Simulation summary

With HSE06@PBE, we obtain for rhombohedral KNbO3 in R3m a calculated electronic band gap of 3.99 eV.
With r2SCAN, we obtain for C15 Au₂Pb (biaxial ε_∥ = -0.8%, (001) plane) (remark: doubtful: the k-mesh, or the interpolation on it, may be too coarse) a mass density of 15.42 g/cm^3 and an ε_⊥ (normal to the (001) plane) of 1.002 %.
In the lab, LiCl (Fm-3m) shows an electronic permittivity of 2.78 and a refractive index of 1.662 (at 589.3 nm, immersion method). Calculations on rock-salt lithium chloride in Fm3̄m, cubic with PBEsol yield a one-third of the trace of the high-frequency dielectric tensor of 3.073, a directionally averaged long-wavelength refractive index of 1.753 and a double refraction (n_e − n_o) of 0.000.
Calculations on AsSiV₆ in Pm3̄, cubic (under uniaxial strain of -1.5% in the [001] direction) with PBE yield a mean density of states in a window of roughly ±0.2 eV centred on E_F of 1.043 states/eV per atom, an E_strained − E_unstrained of 2.300 meV atom⁻¹ and an applied uniaxial stress (σ > 0 for tension) of -3.986 GPa.